With PBEsol+D3(BJ), we obtain for N (Cmcm) (at 4.5 GPa) a theoretical minimum direct energy gap of 6.401 eV. In the lab, N2 (Pa-3) shows an optical gap of 8.5 eV (film, 6 K, VUV absorption). With HSE, we obtain for Y4Ir7Pb6 (Im-3m) a volume per atom of 20.3 A^3/atom. Calculations on C14 YOs₂ (No. 194) (ε_biax = +3.6% in the (0001) plane) with r²SCAN yield a unit-cell parameter a of 5.462 Å, a unit cell dimension c of 8.514 Å, a density ρ of 14.17 g/cm³, an avg. NN distance r_NN of 2.782 Å, a shortest Y–X distance (X in the first shell) of 3.084 Å and a maximum distance from Y to its first-shell neighbors of 3.348 Å. In experiments on unstrained YOs2 (MgZn2 type (C14), P63/mmc), a = 5.307, c = 8.786 Å. With DFT-LDA, we obtain for ScHfIrCo (F-43m) a heat of formation of -0.72 eV atom⁻¹. With DFT-LDA, we obtain for Sn1 W3 (No. 223) a volume per atom of 16.1 A^3/atom. Calculations on C4 Cl3 Co1 Ge1 O4 (No. 146) with HSE06+D3(BJ) yield a volume per atom of 19.5 A^3/atom. Calculations on Mo2 Ta3 W3 (No. 71) (+2.4% [001] uniaxial strain, lateral dimensions fixed) with HSE yield an electronic density of states near the Fermi level (within about 0.2 eV) of 0.456 states/eV per atom, a strain energy per atom of 11.89 meV atom⁻¹ and a uniaxial stress σ (positive in tension) of 9.487 GPa. Calculations on TiSn2S2Te2Se2 (C2/m) (-2% biaxial strain in the (100) plane) with HSE06+D3(BJ) yield a theoretical bandgap energy of 0.00 eV. Calculations on Si (No. 12) (ε_biax = +3.6% in the (010) plane) with DFT-LDA yield a volume per atom of 21.5 A^3/atom. Experiment gives unstrained Si (Fd-3m) a volume of 20.02 Å³/atom (298 K, diffraction). With GGA-PBEsol, we obtain for ordered Sn₀.₂₅Ge₀.₇₅O₂ (No. 12) (under uniaxial strain of +1% in the [100] direction) a theoretical bandgap energy of 1.19 eV. Calculations on Ruddlesden–Popper Sr₄Ti₃O₁₀ (6 GPa) with WC yield a theoretical bandgap energy of 1.82 eV. Measurements on Sr4Ti3O10 (I4/mmm) find a band gap of 3.39 eV (film, 49.3 nm, in the basal plane, ellipsometry and reflectivity). Calculations on La2 Ni1 S4 (No. 69) with GGA-PBEsol yield a volume per atom of 20.3 A^3/atom. With r²SCAN, we obtain for Ba2 Ga1 Sn2 (No. 36) an electronic density of states near the Fermi level (within about 0.2 eV) of 0.682 states/eV per atom. With r²SCAN, we obtain for Cs1 In5 S8 (No. 12) a theoretical minimum direct energy gap of 1.988 eV. With HSE, we obtain for Mg1 Mo1 N2 (No. 186) a theoretical minimum direct energy gap of 2.108 eV and a median optical transition energy of 5.155 eV. Calculations on ordered PbMgS₀.₅Se₁.₅ (No. 99) (4.5 GPa) with WC yield an effective mass of electrons of 0.24 m_0.